First-principles data

## CuNbO3 [C2/m]
DFT-r2SCAN results
calculated band gap: 1.13 eV
measured: band gap = 2.0 eV (approximate value)

## triclinic Mg7GeSb8F40 [P1]
DFT-HSE06 results
calculated band gap: 5.39 eV

## InAs (indium arsenide)
r²SCANh results
calculated band gap: 0.53 eV
measured: band gap = 0.36 eV (zinc blende)

## triclinic SrWN3 [P1]
DFT-HSE06 results
calculated band gap: 2.03 eV

## Th4Si3S [I4/mmm]
r²SCAN+rVV10 results
calculated band gap: 0.00 eV

## weberite-type Ba2U2O7
DFT-HSE06 results
calculated band gap: 3.54 eV

## tetragonal BaAgTeF [P4/nmm]
DFT-HSE06 results
calculated band gap: 2.52 eV

## cubic ordered Mg0.75Zn0.25Se [P-43m]
DFT-r2SCAN results
calculated band gap: 2.80 eV

## scheelite SrWO4 [I41/a]
an optimally tuned hybrid with spin-orbit coupling results
calculated band gap: 7.07 eV

## tetragonal Cs3Te22 [I4/m]
r²SCAN+rVV10 results
calculated band gap: 0.00 eV

## tetragonal ThTiO4 [I41/a]
DFT-HSE06 results
calculated band gap: 5.45 eV

## tetragonal K2ZnGeTe4 [I-42m]
evGW0 results
calculated band gap: 1.59 eV

## K2CoO2 [P21/c]
DFT-HSE06 results
calculated band gap: 3.64 eV

## Cs2CaI4 [I4/mmm]
DFT-HSE06 results
calculated band gap: 4.79 eV

## rhombohedral NaTaN2 [R-3m]
DD-r²SCANH with spin-orbit coupling results
calculated band gap: 2.34 eV

## orthorhombic PbNb2O6 (lead metaniobate) [Pnma]
DFT-HSE06 results
calculated band gap: 3.56 eV

## triclinic Ba16WTe7O40 [P-1]
r²SCANh results
calculated band gap: 4.36 eV

## Co3S4 [Fd-3m]
DFT-HSE06 results
calculated band gap: 1.57 eV

## tetragonal In2S3 (indium sulfide) [I41md]
G0W0 with spin-orbit coupling results
calculated band gap: 3.41 eV
measured: In2S3 (β, I41/amd): band gap = 2.0 eV (direct)

## vanadomalayaite (CaVSiO5)
DFT-HSE06 results
calculated band gap: 2.44 eV

## monoclinic SiPN3 [Cc]
DFT-HSE06 results
calculated band gap: 5.84 eV

## monoclinic Ba2MgO3 [C2/c]
DD-r²SCANH with spin-orbit coupling results
calculated band gap: 6.24 eV

## monoclinic Mg2CdTe3 [Cc]
DD-r²SCANH with spin-orbit coupling results
calculated band gap: 2.98 eV

## Nb2W3Mo2 [I4/mmm]
DFT-r2SCAN results
calculated band gap: 0.00 eV

## trigonal HgMnTeO6 [P312]
DFT-HSE06 results
calculated band gap: 3.04 eV

## rhombohedral Sn2Te2Se [R-3m]
DFT-HSE06 results
calculated band gap: 0.00 eV

## orthorhombic Sr5Ga2As6 [Pbam]
DFT-HSE06 results
calculated band gap: 0.53 eV

## orthorhombic LiMgVO4 [Cmcm]
DFT-r2SCAN results
calculated band gap: 3.80 eV
measured: band gap = 3.43 eV (powder, UV-Vis diffuse reflectance)

## orthorhombic LiNdTi2O6 [Pmc21]
DFT-HSE06 results
remark: 4f levels left out
calculated band gap: 4.78 eV

## trigonal BaCu2SnS4 (CBTS) [P3121]
DFT-HSE06 results
calculated band gap: 1.77 eV
measured: band gap = 1.88 eV (UV-vis diffuse reflectance)

## Bi24NbAs7S48 [P1]
DFT-HSE06 results
calculated band gap: 1.43 eV

## tetragonal AgCuCdSnSe4 [I-4]
DFT-HSE06 results
calculated band gap: 0.74 eV